According to rev-vdW-DF2, I2 Rb3 (No. 166) has an atomic volume of 58 Å³ per atom.
At the r²SCAN level, O6 Rb1 Te1 V1 (No. 4) shows an atomic volume of 14 Å³ per atom.
According to optB86b-vdW, Ag1 Cu1 I2 (No. 129) has an atomic volume of 28 Å³ per atom.
According to rev-vdW-DF2, Cl2 Se3 Sn3 Tl2 (No. 44) has an atomic volume of 29 Å³ per atom.
Measurements on CuGaO2 (R-3m) find a volume of 11.32 Å³/atom (diffraction). At the r²SCAN level, delafossite copper gallium oxide shows an atomic volume of 11 Å³ per atom.
According to r²SCAN, O4 Pb2 Ti1 (No. 139) has an atomic volume of 14 Å³ per atom.
As measured, NaBF4 (Cmcm) has a volume of 12.11 Å³/atom (diffraction). At the r2SCAN+rVV10 level, NaBF4 (I41/amd) shows an atomic volume of 11 Å³ per atom.
As measured, Rb3YF6 (I4/mmm) has a volume of 20.16 Å³/atom (diffraction). According to r²SCAN, Rb3YF6 (R-3) has an atomic volume of 21 Å³ per atom.
At the r²SCAN level, Nb6PtCu (Pm-3) shows an atomic volume of 17 Å³ per atom.
At the r²SCAN level, Al1 Cu2 Ga1 Se4 (No. 82) shows an atomic volume of 22 Å³ per atom.
According to GGA-PBEsol, La1 Rh2 Si2 (No. 139) has an atomic volume of 17 Å³ per atom.
At the rev-vdW-DF2 level, SnGeF4 (C2) shows an atomic volume of 17 Å³ per atom.